Calculated properties

RbLiSnCl6 (P312) (at 4 GPa) was studied in PBEsol, where its computed band-gap energy equals 2.8 eV.
O3-NaCoO2 (R-3m) (+1% biaxial strain in the (0001) plane) was studied in AM05+U, where its computed minimum direct energy gap equals 2.399 eV.
perovskite gadolinium scandium oxide (+3% uniaxial strain along [100]) was studied in PBEsol, where its min. optical phonon freq. at Γ (imag. as negative) equals 78.24 1/cm.
Within LDA, molybdenum(III) bromide (R-3c, #167) (remark: not the ground state; doubtful: a missing or small moment may come from starting with too little spin, or none) is found to have a max. atomic spin moment m_s of 0.000 μ_B.
Within LDA, AgTlS (P4/nmm) is found to have a formation energy from the elements of -0.2 eV/atom. In the lab, AgTlS (phase not stated) shows a formation enthalpy of -73.3 kJ/mol (298 K, EMF).
FeCuZn6 (P4/mmm, #123) was studied in PBEsol (remark: not the ground state), where its min. optical phonon freq. at Γ (imag. as negative) equals 104.2 1/cm.
Within HSE06, Y3CuZn2 (P4/mmm, #123) is found to have a bulk modulus of 63 GPa.
Within HSE06, AuInSb2 (P4mm, #99) (remark: doubtful) is found to have an average electron speed at the Fermi level of 10.28 10⁵ m/s.
Ir2Rh3Al5 (P4/mmm) was studied in optB86b-vdW, where its computed band-gap energy equals 0.0 eV.
MnPt7 (Fm-3m, #225) was studied in r²SCAN (remark: not the ground state), where its density equals 19.40 g cm⁻³, its average distance from each atom to its closest neighbor equals 2.780 angstrom, its cell parameter a equals 7.864 angstrom and its Pt-site bond length averaged over the 12 nearest neighbours equals 2.780 angstrom.
Within r²SCAN, MoGe (Cmcm, #63) (on the lattice of MoSi) is found to have an electronic DOS in a window of about ±0.2 eV centered on the Fermi energy of 0.553 states/eV per atom, an average electron speed at the Fermi level of 3.697 10⁵ m/s, an intraband plasma frequency ω_p (isotropic average) of 4.212 eV and a direction-averaged ρλ of 12.84 10⁻¹⁶ Ω m².
La2AgAuIn2Ga4 (C2, #5) (+0.8% biaxial strain in the (001) plane) was studied in r²SCAN, where its first-shell Au bond distance (max.) equals 2.718 angstrom and its (001) out-of-plane strain equals -0.636 %.
Cu2Al2SeS3 (C2) was studied in r²SCAN, where its m_e* equals 0.25 m_0.
2H-CuAlO2 (P63/mmc) (-1% biaxial strain in the (11-20) plane) was studied in rigid-ion Morse (force field), where its strain energy E_s equals 3.469 meV per atom and its average of the two in-plane principal stresses (tension taken as positive) equals -5.799 GPa.
Ta4CN (C2/m, #12) was studied in r²SCAN, where its average volume per atom equals 14 Å³ per atom.
In5Ga (C2/m, #12) was studied in r²SCAN (remark: without LO-TO splitting), where its ω_max(Γ) equals 125 1/cm.
CoPt2Ni (P2/m, #10) (+1.2% biaxial strain in the (001) plane) was studied in HSE12, where its electronic DOS in a window of about ±0.2 eV centered on the Fermi energy equals 0.302 states/eV per atom, its spin polarization around the Fermi energy equals -13.14 %, its max. atomic spin moment m_s equals 2.313 μ_B, its strain energy E_s equals 5.306 meV per atom and its average of the two in-plane principal stresses (tension taken as positive) equals 4.916 GPa.
PbCd4Te2Se3 (Cm) was studied in PET-MAD-S 1.6+D3(BJ) (machine-learned potential), where its G_H equals 11.10 GPa, its Hill-averaged Young's modulus equals 29.77 GPa, its ω_max(Γ) of the simulation cell equals 202.1 1/cm, its Poisson's ratio ν_H in the Hill approximation equals 0.341, its speed of sound (longitudinal, polycrystalline) equals 2.768 km/s and its polycrystalline shear wave velocity equals 1.361 km/s.
Within HSE06, Cu6S2Se (I4/mmm, #139) is found to have a computed minimum direct energy gap of 0.162 eV.
Within r²SCAN+D3(BJ)-ATM, tungsten(IV) selenide (P63mc, #186) is found to have an average volume per atom of 21 Å³ per atom. Measurements on WSe2 (P63/mmc) find a volume of 20.26 Å³/atom (diffraction).
Within PET-OMat-S (machine-learned potential), SnSi2Ge3 (P3m1, #156) (-1% biaxial strain in the (0001) plane) is found to have an average volume per atom of 24 Å³ per atom.
Ga5AlP2As4 (R3, #146) (+1.2% uniaxial strain along [1-100]) was studied in GFN1-xTB (tight binding), where its strain energy E_s equals 0.869 meV per atom and its uniaxial stress (+ tensile, − compressive) equals 0.999 GPa.
Within PBEsol+D3(BJ), AgAlSe2 (P-4m2) is found to have a computed minimum direct energy gap of 0.748 eV. Experimentally, AgAlSe2 (I-42d) has a band gap of 2.7 eV (powder, diffuse reflectance).
Ca2Rh2Zn (Immm, #71) was studied in PET-OMAD-S (machine-learned potential) (remark: without LO-TO splitting), where its ω_max(Γ) equals 242 1/cm.